First-principles data

When the (100) surface of AlB2P2As [I-4m2] (3.4 Å film) is calculated with HSE06, the electron affinity (EA) is 3.56 eV. We ran LDA on Hg3STe2 [Imm2] and found that its cell volume per atom is 30.6 Å3/atom. When a neutral As interstitial in Sc5TiAs6 [C2/m] (36-atom cell) is calculated with LDA, the density of states within about 0.4 eV of the Fermi energy is 0.366 states/eV per atom. When a neutral Al vacancy in Co2NiCuAl4 [P4/mmm] (32-atom cell, from the pure elements) is calculated with PBEsol, the defect formation enthalpy ΔHf is 2.62 eV. We ran HSE06 on a neutral missing Au atom in L21 ScAu₂Al (32-atom cell) and found that its density of states within about 0.4 eV of the Fermi energy is 0.370 states/eV per atom. We ran PBEsol on Cd on the Pd site in CaPd₂Au₄ [No. 139] (1 in 8) and found that its density of states within about 0.4 eV of the Fermi energy is 0.323 states/eV per atom. When a calcium zinc oxysulfide(112̄0) slab [No. 186] (5.6 Å film) is calculated with LDA, the theoretical band gap is 2.47 eV. When CaZnOS (P63mc) is measured, the optical gap is 4.5 eV (the peak of the host exciton's band, not its onset, at 10 K, by luminescence excitation spectroscopy, on a powder). We ran LDA on a Co₂PtSi₂(100) slab [No. 127] (9.9 Å film) and found that its density of states within about 0.2 eV of the Fermi energy is 0.765 states/eV per atom, its spin polarization near the Fermi level is -3.96 % and its maximum local spin moment is 0.650 μB. We ran rVV10 on a neutral Ga-on-Se antisite (site 1 of 2) in Ga₃AlSe₂S₂ [No. 156] (32-atom cell) (remark: doubtful: the moment doesn't fit the electron count, so bands are partly filled on this k-mesh) and found that its total magnetic moment per cell is 0.556 μB and its maximum local spin moment is 0.099 μB. We ran r2SCAN on V4AlB5 [Amm2] and found that its density is 4.979 g/cm3, its nearest-neighbor distance averaged over all atoms is 2.031 Å, its a is 2.955 Å, its b-axis lattice constant is 3.017 Å, its c-axis lattice parameter is 21.31 Å and its average nearest-neighbor distance around B (CN = 2) is 1.831 Å. When a BiTeS(001) slab [No. 12] (22.5 Å film) is calculated with PBEsol (remark: doubtful: the k-mesh, or the interpolation on it, may be too coarse), the specific surface energy is 0.29 J/m2. When the (110) surface of Sc2RuIn [P4/mmm] (4.6 Å film) is calculated with PET-OMat-S (machine-learned potential), the specific surface energy is 1.29 J/m2.